crystal	space group	system	method	remark	result	lab value
high-temperature BaSiO₃	-	Co interstitial (Coᵢ)	r²SCAN	-	binding energy of a single interstitial Co atom -3.93 eV; relaxation volume of one Co interstitial 25.9 Å³; net cell magnetic moment change ΔM for one added Co atom 1 μ_B	-
Sc5Mo2	I4/mmm	-	GGA-PBEsol	-	E_form 0.0 eV per atom	-
Li₄Ni₃Fe₃W₂O₁₆	Cm	-	r2SCAN+U	-	volume per atom 10 Å3/atom	-
Y₄BiS₂	Cmcm	-	r2SCAN+rVV10	-	lowest antisite pair formation energy 5.28 eV	-
LiPd₂Sb₂	C2/m	-	r²SCAN	-	K0 88 GPa	-
CdInAlS₄	I4̄	-	r2SCAN+rVV10	-	total magnetic moment per atom 0.0 μB per atom	-
Pt3Te8	R-3	(10-10) surface	r2SCAN+rVV10	-	surface energy per unit area 0.5 J/m^2	-
(210)-oriented UNi₄Cu surface	F4̄3m	-	r²SCAN	-	WF 3.9 eV	-
LiV(PO₄)F	P1̄	-	HSE	the magnetic order is undecided	max. atomic moment 1.55 μ_B; μ_0M_s 0.27 T; energy of the lowest non-ferromagnetic order relative to the ferromagnetic state 0.0 meV per magnetic atom	-
(0001)-oriented Ag₂MoBr₆ surface	R3̄	-	r2SCAN+rVV10	-	CO adsorption energy with the functional used in this calculation -0.191 eV; bond length of adsorbed CO 1.129 Å	-
GdLu₃S₆	P2₁/m	-	HSE	-	calculated VBM–CBM gap 1.8 eV	-
zincblende InAs	F4̄3m	-	r²SCAN	-	volume per atom 29 Å3/atom	volume = 27.79 Å³/atom (diffraction)
MoGeAs	C2/m	(10-1) surface	r²SCAN	-	surface energy per unit area 1.2 J/m^2	-
NaTlBaO₃	C2/c	-	r²SCAN	-	total magnetic moment per atom 0.0 μB per atom	-
Gd2Mo3O12	C2/c	-	r2SCAN+U	-	E_f(V_O) at the surface 3.69 eV	-
Rb2Be2Si2O7	Pnn2	-	r²SCAN	-	volume per atom 15 Å3/atom	-